DFT results

ordered ZnS0.25Se0.25Te0.5 (space group I-4) / HSE06 / lattice constant a 5.852 Å / lattice constant c 11.67 Å / density 5.216 g/cm³ / mean distance to the nearest neighbour 2.458 Å / mean distance from Zn to its 4 nearest neighbours 2.537 Å
YCo2Si (space group Cmcm) / PBEsol / lattice constant a 3.866 Å / lattice constant b 16.27 Å / lattice constant c 3.789 Å / density 6.548 g/cm³ / mean distance to the nearest neighbour 2.403 Å / mean distance from Si to its 5 nearest neighbours 2.268 Å
TaNi3Al2 (space group P4/mmm) / r2SCAN / lattice constant a 2.835 Å / lattice constant c 9.308 Å / density 9.120 g/cm³ / mean distance to the nearest neighbour 2.489 Å / mean distance from Al to its 8 nearest neighbours 2.456 Å
Ba4AgAuO4F2 (space group C2/m) / HSE06 / lattice constant a 18.14 Å / lattice constant b 4.194 Å / lattice constant c 7.255 Å / density 5.804 g/cm³ / mean distance to the nearest neighbour 2.344 Å / β of the conventional cell 97.59 °
Ti2FeIr (space group Fm-3m) / PBEsol / lattice constant a 6.028 Å / density 10.43 g/cm³ / mean distance to the nearest neighbour 2.610 Å / mean distance from Ir to its 8 nearest neighbours 2.610 Å
TaMoN (space group P4/nmm) / r2SCAN / lattice constant a 3.081 Å / lattice constant c 7.831 Å / density 12.99 g/cm³ / mean distance to the nearest neighbour 2.196 Å / mean distance from Mo to its nearest neighbour 2.191 Å [measured: a = 3.081, c = 7.8 Å (diffraction)]
Rh5Sn (space group Cmmm) / r2SCAN / lattice constant a 3.878 Å / lattice constant b 11.66 Å / lattice constant c 3.897 Å / density 11.93 g/cm³ / mean distance to the nearest neighbour 2.697 Å / mean distance from Sn to its 12 nearest neighbours 2.772 Å
Ru2CoNi2Al3 (space group R3m) / PBEsol / lattice constant a 4.094 Å / lattice constant c 20.15 Å / density 7.827 g/cm³ / mean distance to the nearest neighbour 2.490 Å / mean distance from Ru to its 8 nearest neighbours 2.511 Å
Cr3Ge (space group P63/mmc) / r2SCAN / lattice constant a 5.138 Å / lattice constant c 4.217 Å / density 7.875 g/cm³ / mean distance to the nearest neighbour 2.459 Å / mean distance from Ge to its 12 nearest neighbours 2.599 Å [measured: Cr3Ge (cubic, Pm-3n): density = 7.28 g/cm³]
ScPtPdZn (space group I-4m2) / r2SCAN / lattice constant a 4.129 Å / lattice constant c 7.360 Å / density 10.90 g/cm³ / mean distance to the nearest neighbour 2.766 Å / mean distance from Zn to its 12 nearest neighbours 2.817 Å
NbSeTe, nanosheet, two monolayers in the same orientation, selenium above niobium / r²SCAN+D3(BJ) / lattice constant a 3.575 Å / mean distance to the nearest neighbour 2.665 Å / height between the outermost atoms 10.13 Å / spacing of the two layers' centres 6.658 Å
LaNiSiN (space group P4/nmm) / r2SCAN / lattice constant a 3.827 Å / lattice constant c 8.325 Å / density 6.527 g/cm³ / mean distance to the nearest neighbour 2.078 Å / mean distance from Si to its nearest neighbour 1.771 Å
FeIr4ZnGa2 (space group P4/mmm) / PBEsol / lattice constant a 4.243 Å / lattice constant c 5.993 Å / density 15.84 g/cm³ / mean distance to the nearest neighbour 2.593 Å / mean distance from Ir to its 8 nearest neighbours 2.597 Å
chalcopyrite AgGaS2 (space group I-42d) / PBEsol / lattice constant a 5.668 Å / lattice constant c 10.58 Å / density 4.725 g/cm³ / mean distance to the nearest neighbour 2.356 Å / mean distance from Ag to its 4 nearest neighbours 2.501 Å [measured: a = 5.74, c = 10.26 Å (powder XRD), density = 4.702 g/cm³ (298 K)]
Ge3SSeTe (space group Imm2) / r2SCAN / lattice constant a 3.907 Å / lattice constant b 5.752 Å / lattice constant c 12.93 Å / density 5.217 g/cm³ / mean distance to the nearest neighbour 2.607 Å / mean distance from Ge to its 6 nearest neighbours 2.920 Å
Pt5Ru (space group Cmmm) / r2SCAN / lattice constant a 3.900 Å / lattice constant b 11.82 Å / lattice constant c 3.912 Å / density 19.82 g/cm³ / mean distance to the nearest neighbour 2.745 Å / mean distance from Pt to its 12 nearest neighbours 2.774 Å
BiSeI (space group P63mc) / r²SCAN+D3(BJ) / lattice constant a 4.215 Å / lattice constant c 13.58 Å / density 6.593 g/cm³ / mean distance to the nearest neighbour 2.985 Å / mean distance from I to its 3 nearest neighbours 3.243 Å [measured: BiSeI (Pnma): density = 7.16 g/cm³ (298 K, X-ray)]
MnCo3Ga4 (space group P4/mmm) / PBEsol / lattice constant a 2.790 Å / lattice constant c 12.12 Å / density 8.991 g/cm³ / mean distance to the nearest neighbour 2.471 Å / mean distance from Ga to its 8 nearest neighbours 2.488 Å
anti-CdI2-type Ti2O (space group P-3m1) / r2SCAN / lattice constant a 2.957 Å / lattice constant c 4.820 Å / density 5.082 g/cm³ / mean distance to the nearest neighbour 2.145 Å / mean distance from Ti to its 3 nearest neighbours 2.145 Å [measured: a = 2.959 Å (anti-CdI2 type, 298 K), density = 5 g/cm³ (hexagonal, X-ray density)]
PtSe2 (space group R-3m) / r²SCAN+rVV10 / lattice constant a 3.697 Å / lattice constant c 17.30 Å / density 8.590 g/cm³ / mean distance to the nearest neighbour 2.511 Å / mean distance from Pt to its 6 nearest neighbours 2.511 Å [measured: PtSe2 (P-3m1): density = 9.53 g/cm³]
Zr2PtCo3Si4 (space group P-4m2) / r2SCAN / lattice constant a 3.837 Å / lattice constant c 9.441 Å / density 7.965 g/cm³ / mean distance to the nearest neighbour 2.374 Å / mean distance from Si to its 4 nearest neighbours 2.280 Å
Hf2OsAl3 (space group P6_3/mmc) / r2SCAN / lattice constant a 5.213 Å / lattice constant c 8.496 Å / density 10.43 g/cm³ / mean distance to the nearest neighbour 2.737 Å / mean distance from Al to its 6 nearest neighbours 2.606 Å
Te2As2S, nanosheet, two monolayers in the same orientation, tellurium above arsenic / HSE06+D3 / lattice constant a 3.865 Å / mean distance to the nearest neighbour 2.734 Å / height between the outermost atoms 16.15 Å / spacing of the two layers' centres 9.812 Å
ordered GaTe0.5Se0.5, nanosheet, bilayer, 180° twist, Se above a hollow site / r²SCAN+D3(BJ) / lattice constant a 3.918 Å / mean distance to the nearest neighbour 2.497 Å / height between the outermost atoms 13.10 Å / spacing of the two layers' centres 8.260 Å
ZrIr2Cu (space group P4/mmm) / r2SCAN / lattice constant a 3.998 Å / lattice constant c 3.774 Å / density 14.84 g/cm³ / mean distance to the nearest neighbour 2.749 Å / mean distance from Zr to its 12 nearest neighbours 2.775 Å
CaPd2SiP (space group I4mm) / r2SCAN / lattice constant a 4.138 Å / lattice constant c 9.908 Å / density 6.107 g/cm³ / mean distance to the nearest neighbour 2.492 Å / mean distance from Ca to its 16 nearest neighbours 3.180 Å
rhombohedral BiAlO3 (space group R3c) / HSE06 / lattice constant a 5.365 Å / lattice constant c 13.36 Å / density 8.495 g/cm³ / mean distance to the nearest neighbour 1.947 Å / mean distance from Bi to its 6 nearest neighbours 2.407 Å [measured: a = 5.375, c = 13.391 Å (powder), density = 8.201 g/cm³ (perovskite, from unit-cell volume)]
Au2Ga (space group I4/mmm) / PBEsol (remark: doubtful: the k-mesh, or the interpolation on it, may be too coarse) / lattice constant a 3.390 Å / lattice constant c 8.710 Å / mean distance from Ga to its 14 nearest neighbours 2.977 Å
La4GeSi3 (space group Pmm2) / r2SCAN / lattice constant a 4.025 Å / lattice constant b 4.611 Å / lattice constant c 11.29 Å / density 5.645 g/cm³ / mean distance to the nearest neighbour 2.861 Å / mean distance from La to its 7 nearest neighbours 3.219 Å
Ta4WRu (space group P4/mmm) / r2SCAN / lattice constant a 3.206 Å / lattice constant c 9.845 Å / density 16.55 g/cm³ / mean distance to the nearest neighbour 2.771 Å / mean distance from Ta to its 14 nearest neighbours 2.989 Å
Hf3N (space group R-3c) / r2SCAN / lattice constant a 5.549 Å / lattice constant c 15.50 Å / density 13.25 g/cm³ / mean distance to the nearest neighbour 2.229 Å / mean distance from Hf to its 2 nearest neighbours 2.229 Å
Ti2As (space group I4/mmm) / r2SCAN / lattice constant a 3.672 Å / lattice constant c 14.19 Å / density 5.927 g/cm³ / mean distance to the nearest neighbour 2.605 Å / mean distance from Ti to its 5 nearest neighbours 2.632 Å